aurivilliusite (Hg2OI), uniaxial [100] strain of -0.8%; PBE+D3(BJ); atomic volume: 26 Å³/atom [measured: unstrained Hg2OI (C2/c): volume = 25.21 Å³/atom (diffraction)]
IrCo in R-3m, -2.4% equibiaxial strain in (11-20); DFT (PBEsol); atomic volume: 12 Å³/atom